Calculated properties

formula	symmetry	functional	result	measured
KSnBr3	P21/m	r2SCAN+rVV10	maximum zone-center phonon frequency without the nonanalytic correction 195 cm^-1; frequency of the most intense Raman mode in the 120–400 cm⁻¹ range 195 cm^-1; Raman efficiency of the most intense line between 120 and 400 cm⁻¹ 622.0 10⁻⁹ per cm and steradian; total Raman dS/dΩ (non-LO modes, 120–400 cm⁻¹) 804.5 10⁻⁹ per cm and steradian; Raman area ratio A$_{peak}$/A$_{total}$ (strongest peak within 120–400 cm⁻¹ over full spectrum) 40 %	-
ThNiSi$_{2}$	Cmcm	r2SCAN	maximum zone-center phonon frequency without the nonanalytic correction 380 cm^-1; lowest optical phonon frequency 86 cm^-1; RMS phonon frequency 233 cm^-1	-
CoO$_{2}$H	R$\bar{3}$m	PBEsol	maximum zone-center phonon frequency without the nonanalytic correction 1300 cm^-1	-
Pd$_{3}$CdH	Pm$\bar{3}$m	r2SCAN	maximum zone-center phonon frequency without the nonanalytic correction 340 cm^-1; lowest optical phonon frequency 124 cm^-1; hydrogen vibration frequency with the remaining atoms frozen 333 cm^-1	-
RbPb$_{2}$Cl$_{5}$	I4/mcm	r2SCAN+rVV10	maximum zone-center phonon frequency without the nonanalytic correction 220 cm^-1; wavenumber of the most intense Raman band 208 cm^-1; absolute Raman efficiency of the dominant line at wavenumbers greater than 50 cm⁻¹ 364.0 10⁻⁹ per cm and steradian; total Raman dS/dΩ (non-LO modes with ω > 50 cm⁻¹) 890.5 10⁻⁹ per cm and steradian; contribution of the strongest Raman mode to the total peak area above 50 cm⁻¹ (without longitudinal optical modes) 41 %	-
Cs2MgCl4	Pnma	r2SCAN+rVV10	maximum zone-center phonon frequency without the nonanalytic correction 397 cm^-1; frequency of the most intense Raman mode in the 120–400 cm⁻¹ range 272 cm^-1; Raman efficiency of the most intense line between 120 and 400 cm⁻¹ 31.3 10⁻⁹ per cm and steradian; total Raman dS/dΩ (non-LO modes, 120–400 cm⁻¹) 42.9 10⁻⁹ per cm and steradian; Raman area ratio A$_{peak}$/A$_{total}$ (strongest peak within 120–400 cm⁻¹ over full spectrum) 45 %	-
Ti$_{2}$B$_{2}$N	P6$_{3}$/mmc	r2SCAN	maximum zone-center phonon frequency without the nonanalytic correction 938 cm^-1; lowest optical phonon frequency 98 cm^-1; RMS phonon frequency 498 cm^-1	-
ZrW$_{2}$O$_{8}$	P$\bar{3}$m1	r2SCAN	maximum zone-center phonon frequency without the nonanalytic correction 1047 cm^-1; frequency of the most intense Raman mode in the 700–1400 cm⁻¹ range 784 cm^-1; Raman efficiency of the most intense line between 700 and 1400 cm⁻¹ 425.1 10⁻⁹ per cm and steradian; total Raman dS/dΩ (non-LO modes, 700–1400 cm⁻¹) 617.6 10⁻⁹ per cm and steradian; Raman area ratio A$_{peak}$/A$_{total}$ (strongest peak within 700–1400 cm⁻¹ over full spectrum) 49 %	ZrW2O8 (P213): highest zone-centre phonon = 1030 cm⁻¹ (powder, 298 K, Raman)
LiGdReH6	R3m	r2SCAN	maximum zone-center phonon frequency without the nonanalytic correction 1928 cm^-1; lowest optical phonon frequency 116 cm^-1; H vibrational wavenumber (in phase with its own images) 1150 cm^-1	-
Sr$_{2}$Zr(CN$_{2}$)$_{4}$	Pmna	r2SCAN	maximum zone-center phonon frequency without the nonanalytic correction 2234 cm^-1; strongest IR peak position (1800–2500 cm⁻¹) 2039 cm^-1; IR intensity ratio I$_{max}$(1800–2500 cm⁻¹)/I$_{total}$(full spectrum) 29 %; integrated intensity of the strongest infrared band in the 1800–2500 cm⁻¹ region 8336 km/mol per formula unit; volume-normalized sum of IR mode intensities from 1800 to 2500 cm⁻¹ 86.80 km/mol per Å³	-
Cs$_{2}$SeF$_{6}$	P$\bar{3}$m1	r2SCAN+rVV10	maximum zone-center phonon frequency without the nonanalytic correction 524 cm^-1; frequency of the most intense Raman mode in the 120–400 cm⁻¹ range 371 cm^-1; Raman efficiency of the most intense line between 120 and 400 cm⁻¹ 107.9 10⁻⁹ per cm and steradian; total Raman dS/dΩ (non-LO modes, 120–400 cm⁻¹) 176.1 10⁻⁹ per cm and steradian; Raman area ratio A$_{peak}$/A$_{total}$ (strongest peak within 120–400 cm⁻¹ over full spectrum) 37 %	-
Sn(OH)$_{2}$	C2/c	r2SCAN+rVV10	maximum zone-center phonon frequency without the nonanalytic correction 3618 cm^-1; frequency of the most intense Raman mode in the 120–400 cm⁻¹ range 155 cm^-1; Raman efficiency of the most intense line between 120 and 400 cm⁻¹ 738.3 10⁻⁹ per cm and steradian; total Raman dS/dΩ (non-LO modes, 120–400 cm⁻¹) 1865.9 10⁻⁹ per cm and steradian; Raman area ratio A$_{peak}$/A$_{total}$ (strongest peak within 120–400 cm⁻¹ over full spectrum) 26 %	-
Li6SrIn	R-3m	r2SCAN	maximum zone-center phonon frequency without the nonanalytic correction 351 cm^-1; lowest optical phonon frequency 52 cm^-1; Sr vibrational wavenumber (in phase with its own images) 61 cm^-1	-
K$_{2}$HfCl$_{6}$	P2$_{1}$/c	r2SCAN	maximum zone-center phonon frequency without the nonanalytic correction 326 cm^-1; frequency of the most intense Raman mode in the 120–400 cm⁻¹ range 326 cm^-1; Raman efficiency of the most intense line between 120 and 400 cm⁻¹ 82.4 10⁻⁹ per cm and steradian; total Raman dS/dΩ (non-LO modes, 120–400 cm⁻¹) 249.9 10⁻⁹ per cm and steradian; Raman area ratio A$_{peak}$/A$_{total}$ (strongest peak within 120–400 cm⁻¹ over full spectrum) 30 %	-
SnBr$_{2}$	Pnma	r2SCAN+rVV10	maximum zone-center phonon frequency without the nonanalytic correction 179 cm^-1; wavenumber of the most intense Raman band 145 cm^-1; absolute Raman efficiency of the dominant line at wavenumbers greater than 50 cm⁻¹ 2356.9 10⁻⁹ per cm and steradian; total Raman dS/dΩ (non-LO modes with ω > 50 cm⁻¹) 5907.6 10⁻⁹ per cm and steradian; contribution of the strongest Raman mode to the total peak area above 50 cm⁻¹ (without longitudinal optical modes) 40 %	-
SrCd$_{2}$Ge$_{2}$	I4/mmm	r2SCAN	maximum zone-center phonon frequency without the nonanalytic correction 211 cm^-1; lowest optical phonon frequency -4 cm^-1	-
MgAlGe	P4/nmm	r2SCAN	maximum zone-center phonon frequency without the nonanalytic correction 315 cm^-1; lowest optical phonon frequency 80 cm^-1; RMS phonon frequency 192 cm^-1	-
CaZn$_{2}$Ge$_{2}$	I4/mmm	r2SCAN	maximum zone-center phonon frequency without the nonanalytic correction 254 cm^-1; lowest optical phonon frequency -62 cm^-1	-
CaMg$_{4}$GeSi$_{2}$	P4/mmm	r2SCAN	maximum zone-center phonon frequency without the nonanalytic correction 432 cm^-1; lowest optical phonon frequency 78 cm^-1; Ca vibrational wavenumber (in phase with its own images) 115 cm^-1	-
KCu$_{4}$As$_{2}$	R$\bar{3}$m	r2SCAN	maximum zone-center phonon frequency without the nonanalytic correction 226 cm^-1; lowest optical phonon frequency 56 cm^-1; K vibrational wavenumber (in phase with its own images) 108 cm^-1	-
cubic Li$_{2}$S	-	r2SCAN	maximum zone-center phonon frequency without the nonanalytic correction 383 cm^-1; ν (strongest IR line) 331 cm^-1; IR intensity ratio I$_{max}$/ΣI 100 %; integrated intensity of the strongest infrared band 1086 km/mol per formula unit; summed intensity of all IR-active modes per unit volume 23.50 km/mol per Å³	highest zone-centre phonon = 373 cm⁻¹ (powder, Raman spectroscopy)
LaNiH$_{4}$	Cmcm	r2SCAN	maximum zone-center phonon frequency without the nonanalytic correction 1527 cm^-1; lowest optical phonon frequency -160 cm^-1	-
NaReO4	I41/a	r2SCAN	maximum zone-center phonon frequency without the nonanalytic correction 991 cm^-1; frequency of the most intense Raman mode in the 120–400 cm⁻¹ range 339 cm^-1; Raman efficiency of the most intense line between 120 and 400 cm⁻¹ 98.8 10⁻⁹ per cm and steradian; total Raman dS/dΩ (non-LO modes, 120–400 cm⁻¹) 269.9 10⁻⁹ per cm and steradian; Raman area ratio A$_{peak}$/A$_{total}$ (strongest peak within 120–400 cm⁻¹ over full spectrum) 13 %	-
AlOBr	P2$_{1}$/c	r2SCAN+rVV10	maximum zone-center phonon frequency without the nonanalytic correction 907 cm^-1; frequency of the most intense Raman mode in the 120–400 cm⁻¹ range 173 cm^-1; Raman efficiency of the most intense line between 120 and 400 cm⁻¹ 110.4 10⁻⁹ per cm and steradian; total Raman dS/dΩ (non-LO modes, 120–400 cm⁻¹) 195.1 10⁻⁹ per cm and steradian; Raman area ratio A$_{peak}$/A$_{total}$ (strongest peak within 120–400 cm⁻¹ over full spectrum) 37 %	-